First-principles data

At the DFT (r2SCAN) level, Mn₆O₇ (P1̄, triclinic) shows an E_form of -1.94 eV/atom. At the DFT-PBE level, DyPdSn₂ (Cmcm, orthorhombic) shows a volumetric mass density of 9.12 g/cc, an E_hull (compound itself excluded from the hull) of 29 meV per atom and a DOS(EF) of 0.35 per eV per atom. At the r2SCAN+rVV10 level, manganese tetraphosphide (MnP₄) (C2/c, monoclinic) shows a cell volume per atom of 14.8 A^3/atom. Measurements on MnP4 (P-1) find a volume of 14.61 Å³/atom (diffraction). According to r2SCAN+U, NiO₃Th (Pm3̄m, cubic) has a volumetric mass density of 9.93 g/cc and an E_hull (compound itself excluded from the hull) of 435 meV per atom. According to DFT (r2SCAN), Ba₃C₃N₃Rh (P6₃/m, hexagonal) has a theoretical energy band gap of 0.55 eV. According to DFT (r2SCAN), CsNaO₆V₂ (I4/mmm, tetragonal) has a cell volume per atom of 18.6 A^3/atom. According to DFT (r2SCAN), CaK₂O₄Pb (C2/m, monoclinic) has an E_form of -1.87 eV/atom. According to DFT (r2SCAN), Mn5RhPd2 (R-3m) has a maximum atomic magnetic moment μ_max of 4.02 Bohr magnetons, a Js of 1.34 T, a Fermi-level spin polarization magnitude of 19 % and a FM stabilisation energy against the most favourable competing order of -45 meV per magnetic atom. At the r2SCAN+rVV10, harmonic level, LiP₂RbSi (P4₂22, tetragonal) shows a r2SCAN frequency of the lowest optical mode at Γ (negative values denote imaginary frequencies) of 45 1/cm, a max. phonon frequency at q = 0 (r2SCAN, without NAC) of 511 1/cm, a lowest cell-doubling phonon frequency (r2SCAN, negative if imaginary) of 25 1/cm, a frequency of the most unstable phonon mode from r2SCAN (negative, or 0 if all modes are stable) of 0 1/cm, a max. phonon freq. (r2SCAN) of 511 1/cm and a r²SCAN mean phonon frequency of 254 1/cm. At the DFT-PBE level, AlLi₅Si₂ (P4̄m2, tetragonal) shows a volumetric mass density of 1.71 g/cc, an E_hull (compound itself excluded from the hull) of -16 meV per atom and an energy of cohesion of 2.84 eV/atom. At the r2SCAN+rVV10 level, BaGe₂Te₂ (P3̄m1, trigonal) shows an E_form of -0.58 eV/atom. At the DFT (r2SCAN) level, Fe(OH)3 (R3c) shows a max. AM spin splitting of 0.12 eV and an energy gain of the most stable altermagnetic configuration over the lowest non-altermagnetic one of 67.4 meV per magnetic atom. At the r2SCAN+U+rVV10 level, Mo(OH)3·H2O (P1) shows a net magnetic moment μ of 0.00 μ_B/atom. At the PBE0 level, HeO₂Si (P4̄m2, tetragonal) shows a theoretical energy band gap of 8.35 eV. At the DFT (r2SCAN) level, Al₂Rh₂Ti (P4/mmm, tetragonal) shows a volumetric mass density of 7.18 g/cc, an energy of cohesion of 5.50 eV/atom and a DOS(EF) of 0.356 per eV per atom. According to r2SCAN+U, F₃Fe₂Li₂O₈S₂ (P1, triclinic) has a volumetric mass density of 3.39 g/cc and an E_hull (compound itself excluded from the hull) of 19 meV per atom. At the DFT (r2SCAN) level, Ba₄Cu₃O₁₂Te (R3̄m, rhombohedral) shows an E_form of -1.78 eV/atom. According to DFT (r2SCAN), Al₄Pa (Imma, orthorhombic) has a B0 of 100 GPa. According to DFT (r2SCAN), Ba₂BiO₆Pb (R3̄, rhombohedral) has a net magnetic moment μ of 0.00 μ_B/atom. At the r2SCAN+U level, Ni2O3 (R-3c) shows a maximum atomic magnetic moment μ_max of 1.17 Bohr magnetons, a Js of 0.51 T, a Fermi-level spin polarization magnitude of 100 % and a FM stabilisation energy against the most favourable competing order of 36 meV per magnetic atom. According to DFT (r2SCAN), In₇Sc (Fm3̄m, cubic) has an E_form of -0.15 eV/atom. According to DFT (r2SCAN), Be₃Ca₂Pd (P6₃/mmc, hexagonal) has a cell volume per atom of 16.8 A^3/atom. According to DFT-PBE, BiAsO4 (P3121) has a cell volume per atom of 17.5 A^3/atom. Experiment gives BiAsO4 (P21/c) a volume of 13.35 Å³/atom (diffraction). At the r2SCAN+rVV10 level, Au3Hg (R-3m) shows a net magnetic moment μ of 0.00 μ_B/atom.